## tetragonal SrTmPb (I4/mmm, no. 139)
DFT (r2SCAN) results
atomic volume: 34.0 A^3/atom

## CuScSeS (C2/m)
DFT (r2SCAN) results
remark: without LO-TO splitting
highest Γ-point phonon frequency: 312 cm-1

## tetragonal LiLaSe2 (I4_1/amd, no. 141)
r²SCAN+rVV10 results
lowest optic-mode frequency ω_opt,min: 53 cm-1
highest optical phonon frequency for q → 0 including the nonanalytic term: 259 cm-1
in-phase vibration frequency of Li and its periodic replicas: 129 cm-1

## ullmannite-type IrSbSe
DFT (r2SCAN) results
largest principal effective mass of holes: 0.45 mₑ
separation ΔE between the top valence band and the next lower band at the hole band edge: 0.46 eV
smallest vertical gap to the next band up among states near the conduction band edge: 0.00 eV
smallest energy separation to the next band among states near the valence band maximum: 0.13 eV
heaviest directional mass among electrons and holes: 1.14 mₑ

## cubic Li7NTe2 (Fd-3m, no. 227)
hybrid DFT (HSE06) results
computed E_g: 0.99 eV

## orthorhombic thallium lead trichloride (TlPbCl3) (Cmcm, no. 63)
hybrid DFT (HSE06) results
computed E_g: 3.61 eV

## rhombohedral Li2PbCl6 (R3, no. 146)
r²SCAN+rVV10 results
net magnetic moment μ: 0.00 μB per atom

## Lu2NiZn (Fm-3m)
DFT (r2SCAN) results
atomic volume: 19.0 A^3/atom

## tetragonal neptunium tetrachloride (NpCl4) (I4_1/amd, no. 141)
r²SCAN+rVV10 results
atomic volume: 25.6 A^3/atom
lab value: volume = 25.38 Å³/atom (diffraction)

## rhombohedral K2Sn2O3
DFT (r2SCAN) results
high-frequency dielectric constant: 4.63
lowest optic-mode frequency ω_opt,min: -47 cm-1
highest optical phonon frequency for q → 0 including the nonanalytic term: 756 cm-1

## cubic Sr2AgCd (Fm-3m, no. 225)
DFT (r2SCAN) results
net magnetic moment μ: 0.00 μB per atom

## cubic CaMo2Al20 (Fd-3m, no. 227)
DFT (r2SCAN) results
ρ_calc: 3.35 g cm⁻³
formation energy ΔE_cp relative to the most competing phases: 21 meV/atom
crystal binding energy relative to isolated atoms: 3.87 eV/atom
Fermi-level density of states: 0.39 per eV per atom

## Th2SnN2S2 (R-3m)
DFT (r2SCAN) results
electron effective mass in the lightest direction: 0.66 mₑ
largest principal value of the conduction-band effective mass tensor: 6.29 mₑ
DOS effective mass of electrons m_de: 2.96 mₑ
splitting between the lowest and next conduction bands at the conduction band minimum: 0.86 eV
smallest vertical gap to the next band up among states near the conduction band edge: 0.68 eV
lowest hole effective mass in any crystal direction: 0.35 mₑ

## Pb3I4Br2 (R-3m)
rev-vdW-DF2, at 0 K, by one route results
spontaneous polarization: 0.0 μC/cm²

## monoclinic sodium aluminum molybdate (NaAlMo2O8) (C2/c, no. 15)
r²SCAN, of the electrons alone, at long wavelengths results
index of refraction (n): 1.772
birefringence: 0.031

## orthorhombic YTiNbO6 (P2_12_12_1, no. 19)
DFT (r2SCAN) results
atomic volume: 11.7 A^3/atom